DFT-r2SCAN run on ZrRu2Si2 (I4/mmm) finished: atomic volume = 15.5 Å3/atom
r²SCAN+U run on CsCoO₂ (P2₁) finished: atomic volume = 18.1 Å3/atom
r²SCAN+rVV10 run on CsC₈P (C2/m) finished: atomic volume = 17.3 Å3/atom
DFT-r2SCAN run on Cs₆I₅ (C2/m) finished: atomic volume = 64.2 Å3/atom
DFT-r2SCAN run on TiCd (Pm3̄m), spin-unpolarized finished: atomic volume = 18.5 Å3/atom; vs lab value: TiCd (P4/nmm): volume 18.88 Å³/atom (diffraction)
DFT-r2SCAN run on La₂Pt₂Sn (Cmmm) finished: atomic volume = 25.2 Å3/atom
DFT-r2SCAN run on BaNd2MgO5 (Immm) finished: atomic volume = 14.9 Å3/atom
r²SCAN+rVV10 run on BiIn3Te6 (Pm) finished: atomic volume = 35.3 Å3/atom
DFT-r2SCAN run on CaMgMnBi2 (P-3m1) finished: atomic volume = 29.2 Å3/atom
DFT-r2SCAN run on SrRu₂Si₂ (Fddd) finished: atomic volume = 19.3 Å3/atom
DFT-r2SCAN run on Li₂Ni₃CuGe₂ (R3m) finished: atomic volume = 11.4 Å3/atom
HSEsol run on wurtzite beryllium selenide finished: atomic volume = 16.8 Å3/atom
DFT-r2SCAN run on TiVS₂ (P6̄m2) finished: atomic volume = 14.7 Å3/atom
r²SCAN+U run on NaAgF₂ (P6₃/mmc) finished: atomic volume = 15.0 Å3/atom
r²SCAN+rVV10 run on Na2PtGe (P63/mmc) finished: atomic volume = 20.8 Å3/atom
DFT-r2SCAN run on MgMn₂As₂ (Cm) finished: atomic volume = 20.1 Å3/atom
DFT-r2SCAN run on Ta₄VN₅ (P6₃/mmc) finished: atomic volume = 10.4 Å3/atom
DFT-r2SCAN run on BaHgO₂ (P6̄m2) finished: atomic volume = 23.4 Å3/atom; vs lab value: BaHgO2 (P6322): volume 20.59 Å³/atom (diffraction)
r²SCAN+rVV10 run on RaS₂O₇ (C2/c) finished: atomic volume = 16.1 Å3/atom
DFT-PBE run on Ta₄VSi₃ (I4/mcm), spin-unpolarized finished: atomic volume = 15.4 Å3/atom
r²SCAN+rVV10 run on RaMgCl₄ (I4₁/a) finished: atomic volume = 29.7 Å3/atom
DFT-r2SCAN run on KPt₄Ge₂ (I4₁/amd) finished: atomic volume = 18.3 Å3/atom
r²SCAN+U+rVV10 run on CoReO4 (Immm) finished: atomic volume = 10.6 Å3/atom
r²SCAN+rVV10 run on copper disulfide (C2/m) finished: atomic volume = 16.4 Å3/atom; vs lab value: CuS2 (P21): volume 15.46 Å³/atom (293 K, diffraction)